When TiO2 (P42/mnm) is measured, the volume is 10.38 Å³/atom (diffraction). At the r2SCANh level, hollandite TiO2 shows a V/N of 13 Å³/atom.
At the r²SCAN level, AcGe (Cmcm) shows a V/N of 30 Å³/atom.
At the r²SCAN level, Co4K3F13 (I4/mmm) shows a V/N of 13 Å³/atom.
In the lab, K2PdCl6 (Fm-3m) shows a volume of 24.86 Å³/atom (diffraction). At the r2SCAN+rVV10 level, vacancy-ordered double perovskite K2PdCl6 (Fm-3m) shows a V/N of 25 Å³/atom.
At the r²SCAN level, ZrNbRu2 (Fm-3m) shows a V/N of 16 Å³/atom.
At the r²SCAN level, CoLiSi2 (Fm-3m) shows a V/N of 11 Å³/atom.
At the r²SCAN level, Li2YBS4 (I-42m) shows a V/N of 17 Å³/atom.
According to r²SCAN, OsMn3 (P4/mmm) has a V/N of 14 Å³/atom.
At the r²SCAN level, CoCaAs (Pnma) shows a V/N of 19 Å³/atom.
At the r²SCAN level, CsRuO3 (P63/mmc) shows a V/N of 18 Å³/atom.
According to r²SCAN, MnH2 (P42/mnm) has a V/N of 7 Å³/atom.
As measured, Li5Sn2 (R-3m) has a volume of 18.37 Å³/atom (diffraction). At the GGA-PBE level, Li5Sn2 (R-3m) shows a V/N of 18 Å³/atom.
Experiment gives Na3CrF6 (P21/c) a volume of 12.39 Å³/atom (diffraction). At the r2SCAN+U level, Na3CrF6 (Fm-3m) shows a V/N of 13 Å³/atom.
At the r²SCAN level, Pt5Hf (F-43m) shows a V/N of 17 Å³/atom.
According to r²SCAN, NiLuAs (P63/mmc) has a V/N of 17 Å³/atom.
At the r²SCAN level, Al11Mn10Si9 (P4) shows a V/N of 12 Å³/atom.
According to r²SCAN, MnThB4 (Cmmm) has a V/N of 11 Å³/atom.
According to r²SCAN, MgB2O4 (C2/c) has a V/N of 10 Å³/atom.
According to r2SCAN+rVV10, AlZnBa (Pmma) has a V/N of 26 Å³/atom.
According to r²SCAN, Cu5Ni3O8 (R-3m) has a V/N of 10 Å³/atom.
According to GGA-PBE, GaPtZr (Pnma) has a V/N of 18 Å³/atom.
As measured, P4O7 (P21/c) has a volume of 15.12 Å³/atom (diffraction). At the r2SCAN+D4 level, P4O7 (Cc) shows a V/N of 15 Å³/atom.
At the r²SCAN level, Li5Sr (P6/mmm) shows a V/N of 27 Å³/atom.
At the GGA-PBE level, Rb2Au7As4 (C2) shows a V/N of 30 Å³/atom.